Ba2AsTaO6 (Fm-3m) by revM11 => calculated minimum direct band gap 8.566 eV, median energy of optical excitations 13.82 eV
Mg4PbSSe4 (R3m), lattice fixed to that of PbCd4SSe4 by HSE => calculated minimum direct band gap 2.244 eV
Al2In3As2Sb3 (Cm), +2% (001) biaxial strain by AM05 (remark: doubtful: the gap is so narrow that the bands may be crossed or inverted) => calculated minimum direct band gap 0.097 eV
In2Ge2O5 (P-3m1) by SCAN0 => calculated minimum direct band gap 2.017 eV, median energy of optical excitations 6.400 eV
Cu2SrO2 (I4_1/amd) by HSEsol => calculated minimum direct band gap 3.118 eV; vs observed: band gap = 3.2 eV (p-type)
Si3TeO8 (C2), lattice fixed to that of TeSe3O8 by HSE => calculated minimum direct band gap 4.428 eV
ZnGaInO4 (R3m) by HSE => calculated minimum direct band gap 3.010 eV; vs observed: ZnGaInO4 (R-3m): band gap = 3.5 eV (single crystal)
β-PbO (Pbcm), +2.4% biaxial strain in the (100) plane by LDA => calculated minimum direct band gap 2.216 eV; vs observed: unstrained PbO (P4/nmm): smallest direct gap = 2.84 eV (300 K, optical absorption)
CdMgGe (F-43m), ε_[111] = +2.25%, uniaxial by HISS (remark: doubtful: the gap is so narrow that the bands may be crossed or inverted) => calculated minimum direct band gap 0.618 eV
NiAs-type BaO (P63/mmc), -1.6% biaxial strain in the (11-20) plane by GW (G₀W₀@PBEsol) => calculated minimum direct band gap 3.723 eV, median energy of optical excitations 9.129 eV; vs observed: unstrained BaO (NaCl type, Fm-3m): smallest direct gap = 3.98 eV (single crystal, 2 K, direct gap at X point)
Au2CdGeSe3Te (Cm) by HSE (remark: doubtful) => calculated minimum direct band gap 0.377 eV
Ba2ZrPdO6 (Fm-3m) by HSE => calculated minimum direct band gap 2.875 eV